Computed values

Q: What does vdW-DF2 give for brannerite-type magnesium metavanadate (remark: it relaxed far from the starting structure)?
A: The ΔEf is -2.81 eV atom⁻¹.
Measurements on it find a formation enthalpy of -2.5431 eV/atom (298 K).

Q: What does vdW-DF3-opt2 give for L12 CrPt3 [Pm-3m]?
A: The ΔEf is -0.23 eV atom⁻¹.

Q: What does PBE0 give for NaBaP3O9 [P212121]?
A: The ΔEf is -2.55 eV atom⁻¹.

Q: What does PBE0 give for orthorhombic KFeO2 (potassium ferrite) [Pbca]?
A: The ΔEf is -1.79 eV atom⁻¹.
Experiment gives it a formation enthalpy of -691 kJ/mol, or -1.79 eV/atom (298 K, thermochemical tables).

Task: estimate the HSEsol result for vacancy-ordered double perovskite cesium hexabromostannate [Fm-3m].
Answer: ΔEf -1.38 eV atom⁻¹

Task: estimate the r2SCAN result for MAX-phase chromium aluminum carbide.
Answer: ΔEf -0.13 eV atom⁻¹

Task: estimate the MS2 result for orthorhombic silicon disulfide.
Answer: ΔEf -0.73 eV atom⁻¹
When it is measured, the formation enthalpy is -250.6 kJ/mol, or -0.8658 eV/atom (298 K).

Task: estimate the revTPSS result for chromium germanium carbide MAX phase.
Answer: ΔEf -0.15 eV atom⁻¹

Task: estimate the RPBE result for Ru2Si3 [Pbcn].
Answer: ΔEf -0.59 eV atom⁻¹

Q: What does PBE+D3 give for AlCl3 [C2/m]?
A: The ΔEf is -1.66 eV atom⁻¹.
In experiments on it, the formation enthalpy is -705.5 kJ/mol (298 K, Kubaschewski thermochemical tables).

Task: estimate the r2SCAN+D3 result for tetragonal Nb5Ge3.
Answer: ΔEf -0.57 eV atom⁻¹

Task: estimate the BLYP result for Cs2ZnGe3S8 [P21/c].
Answer: ΔEf -0.75 eV atom⁻¹